How well do first-principles methods describe Cu2FeSnS4 (P-42m)?

Volume
- expt.: 19.84 Å³/atom (diffraction)
- calculated, r²SCAN: 19.67 Å³/atom
- calculated, MACE-MPA-0 (machine-learned potential): 20.13 Å³/atom
- calculated, PBEsol: 19.19 Å³/atom

Lattice constant c
- expt.: 5.414 Å (diffraction)
- calculated, PBEsol: 5.275 Å
- calculated, r²SCAN: 5.31 Å

Lattice constant a
- expt.: 5.414 Å (diffraction)
- calculated, PBEsol: 5.379 Å
- calculated, r²SCAN: 5.448 Å